| Compound | Space group | Case | experiment | Functional | Remark | Result |
|---|---|---|---|---|---|---|
| Sr4S3Se | P4/mmm | at 0.5 GPa | - | WC | - | volume 27 Å³ per atom |
| MnFeAl3 | Cmcm | - | - | PET-OMat-S (machine-learned potential) | - | highest zone-centre vibration of the computed cell 389.9 cm⁻¹; energy of mixing from Fe2Al3 and Mn2Al3 in the I4/mmm structure 24.55 meV/atom |
| Sr3AsClBr2 | P4/mmm | - | - | LDA | - | volume 32 Å³ per atom |
| Mg2TiGeO6 | C2/m | - | - | DD-r²SCANH | - | calculated smallest direct gap 4.875 eV |
| SiGe3 | R3m | +3% isotropic strain within the (0001) plane | - | AK13 | - | calculated smallest direct gap 0.550 eV |
| rhombohedral Bi | R-3m | +3% uniaxial strain parallel to [1-100] | unstrained Bi (R-3m): volume = 35.07 Å³/atom (78 K, diffraction) | r²SCAN+rVV10 | - | volume 36 Å³ per atom |
| Hf2ZnN | C2/m | - | - | r²SCAN | - | lattice constant a 5.567 Å; lattice constant b 3.215 Å; lattice constant c 7.120 Å; density 11.78 g/cm³; mean distance to the nearest neighbour 2.395 Å; mean distance from Hf to its 3 nearest neighbours 2.239 Å |
| K2Na2OSe | P4mm | +0.8% isotropic strain within the (100) plane | - | LDA | - | energy relative to the unstrained cell 0.454 meV/atom; mean in-plane stress, positive in tension 0.589 GPa |
| CaYCuZn | F-43m | - | - | PBEsol | - | elastic constant C44 36.07 GPa; Drude plasma energy (mean over directions) 4.510 eV; resistivity times mean free path, ρλ (mean over directions) 13.37 10⁻¹⁶ Ω m²; Poisson's ratio (Hill average) 0.274; longitudinal speed of sound in a polycrystal 4.403 km/s; transverse speed of sound in a polycrystal 2.457 km/s |
| W2PtPd3 | Pmm2 | - | - | SCAN+rVV10 | - | volume 15 Å³ per atom |
| Ge7S2SeTe4 | R3m | - | - | r²SCAN | - | lattice constant a 4.037 Å; lattice constant c 75.40 Å; density 5.439 g/cm³; mean distance to the nearest neighbour 2.705 Å |
| zincblende AlAs | F-43m | +1% isotropic strain within the (111) plane | unstrained AlAs (F-43m): band gap = 2.16 eV | WC | - | calculated band gap 1.3 eV |
| Cs2PtCl6 | Fm-3m | - | highest zone-centre phonon = 338.9 cm⁻¹ (low-temperature Raman) | PBEsol | without LO-TO splitting | top optical phonon 334 cm⁻¹ |
| MgCu2HfTe4 | I-42m | ε_biax = -3% in the (001) plane, all other strains zero | - | HSE06 | - | calculated smallest direct gap 1.699 eV |
| SnSi3 | P-6m2 | +1% uniaxial deformation along [0001], cell otherwise fixed | - | r²SCAN | - | mean distance to the nearest neighbour 2.431 Å; shortest distance from Sn to its first shell of neighbours 2.535 Å; longest distance from Sn to its first shell of neighbours 2.626 Å |
| Si3CGe2 | I-4m2 | - | - | PET-OMAD-S (machine-learned potential) | without LO-TO splitting | top optical phonon 573 cm⁻¹ |
| WSn2SSe5 | P3m1 | - | - | rVV10 | - | calculated band gap 0.0 eV |
| ScAl5N6 | P3m1 | +1.5% isotropic strain within the (0001) plane | - | r²SCAN | - | energy relative to the unstrained cell 5.888 meV/atom; mean in-plane stress, positive in tension 5.753 GPa |
| Ta4Nb4NiPd3 | I4mm | at p = 6 GPa | - | PBEsol | - | calculated band gap 0.0 eV |
| Ni2PdGe | P4/mmm | - | - | HSE06 | without LO-TO splitting | top optical phonon 273 cm⁻¹ |
| Ca3Mg3In2 | P-62m | - | - | PET-OMAD-S (machine-learned potential) | - | shear modulus (Hill average) 14.29 GPa; Young's modulus (Hill average) 36.92 GPa; elastic constant C11 53.76 GPa; elastic constant C12 16.74 GPa; elastic constant C13 26.59 GPa; elastic constant C33 29.00 GPa |
| SrGeTa2O8 | C2/m | - | - | PBEsol | - | lowest optical phonon at the zone centre (negative if imaginary) 61.49 cm⁻¹; mean electronic relative permittivity 3.455; long-wavelength refractive index (mean over directions) 1.859 |
| TiNb3C2P2 | P3m1 | - | - | r²SCAN | - | volume 13 Å³ per atom |
| B3 BeTe | - | +1.5% isotropic strain within the (111) plane | - | GFN1-xTB (tight binding) | - | energy relative to the unstrained cell 6.180 meV/atom; mean in-plane stress, positive in tension 3.016 GPa |